With hybrid DFT (HSE06), we obtain for diamond cubic silicon (space group Fd-3m) a calculated band gap of 1.16 eV. In experiments on it, the band gap is 1.17 eV (indirect). With DFT (PBE), we obtain for the (11-20) surface plane of ordered PbSe0.5Te0.5 (space group R-3m) (4.5 Å thick film) a calculated smallest direct gap of 1.391 eV. In experiments on bulk PbSe0.5Te0.5 (alloy, Fm-3m), the band gap is 0.3 eV (300 K, optical gap).